Cs2RuI6 (space group Fm-3m) was studied in MACE-MPA-0 (machine-learned potential), where its volume equals 44.5 Å³ per atom.

Within GGA-PBEsol, Sc4SbTe3 (space group Pmmm) is found to have a volume of 24.5 Å³ per atom.

PbCd4Se5 (space group R3m) was studied in GGA-PBEsol, where its volume equals 30.1 Å³ per atom.

NbPt4S6Se4 (space group P3m1) was studied in rev-vdW-DF2, where its volume equals 19.7 Å³ per atom.

Within GGA-PBEsol, MgGeSbAs (space group P1) is found to have a volume of 27.8 Å³ per atom.

Within GGA-PBEsol, Ba4Si2N4Br2ICl (space group P1) is found to have a volume of 27.0 Å³ per atom.

Zr2Co2Li (space group Immm) was studied in MS2, where its volume equals 15.3 Å³ per atom.

Within GGA-PBEsol, η-AuSn4 (space group Ccce) (started as Aea2) is found to have a volume of 24.9 Å³ per atom. In experiments on AuSn4 (Aea2), the volume is 24.84 Å³/atom (diffraction).

Ba2CdUO6 (space group Fm-3m) was studied in CHGNet 0.3.0 (machine-learned potential), where its volume equals 16.7 Å³ per atom.

Co5CuIn6 (space group Cmmm) was studied in r²SCAN (remark: doubtful), where its volume equals 15.4 Å³ per atom.

Ba2VO3H (space group Immm) (at 12 GPa) was studied in r2SCAN+rVV10, where its volume equals 13.4 Å³ per atom.

Pb4SSe2Te (space group F222) (+1.5% biaxial strain in the (110) plane) was studied in GFN1-xTB (tight binding), where its volume equals 27.0 Å³ per atom.

Within HSE, CaNaAuGeS4 (space group C2) (-4.5% biaxial strain in the (010) plane) is found to have a volume of 22.6 Å³ per atom.

Cr2N (space group P4_2/mnm) was studied in GGA-PBEsol, where its volume equals 9.5 Å³ per atom. In experiments on Cr2N (P-31m), the volume is 9.97 Å³/atom (diffraction).

Within r²SCAN, CsAgCdSe2 (space group I-4m2) is found to have a volume of 29.3 Å³ per atom.

Within r²SCAN, Pb4SnSTe4 (space group I4/mmm) (-0.8% uniaxial strain along [001]) is found to have a volume of 32.8 Å³ per atom.

Within r²SCAN, Mg2CdHg4Te7 (space group R3m) is found to have a volume of 35.0 Å³ per atom.

CaMgTa4O10 (space group Amm2) was studied in GGA-PBEsol, where its volume equals 14.8 Å³ per atom.

CO2 (space group C2/c) was studied in PET-OMAD-S+D3(BJ) (machine-learned potential), where its volume equals 16.1 Å³ per atom. When CO2 (Pa-3) is measured, the volume is 14.82 Å³/atom (150 K, diffraction).

Within r²SCAN, Ga6N3PAs2 (space group P3m1) is found to have a volume of 16.3 Å³ per atom.

Nb2TaIrO8 (space group Imm2) was studied in GGA-PBEsol, where its volume equals 11.5 Å³ per atom.

Within HSE03+SOC, La3Pt2Ge2 (space group Immm) is found to have a volume of 25.4 Å³ per atom.

B6NP5 (space group Pmm2) (-3% biaxial strain in the (001) plane) was studied in GGA-PBEsol, where its volume equals 10.1 Å³ per atom.

Zr2NiS4 (space group Cm) (-4.5% uniaxial strain along [010]) was studied in BEEF-vdW, where its volume equals 19.3 Å³ per atom.

Within r2SCAN+D3(BJ), Sb3S3O2 (space group I4/mmm) (-3% biaxial strain in the (001) plane) is found to have a volume of 18.0 Å³ per atom.

Within TM, Si (space group Ia-3) is found to have a volume of 17.7 Å³ per atom. When it is measured, the volume is 18.26 Å³/atom (diffraction).

Within GGA-PBEsol, Lu3CoO (space group R-3c) is found to have a volume of 17.5 Å³ per atom.

Within rSCAN, MgZrIrAl (space group F-43m) is found to have a volume of 16.5 Å³ per atom.

Ti3MoPb2 (space group Cmmm) was studied in WC, where its volume equals 18.4 Å³ per atom.

Within GGA-PBEsol, AgZnGaSe3 (space group Cm) (+1.5% uniaxial strain along [010]) is found to have a volume of 23.8 Å³ per atom.

Within HSE, Sr4Zr4O11 (space group Amm2) is found to have a volume of 14.6 Å³ per atom.

CaInBr3 (space group Pnma) was studied in r²SCAN, where its volume equals 33.7 Å³ per atom.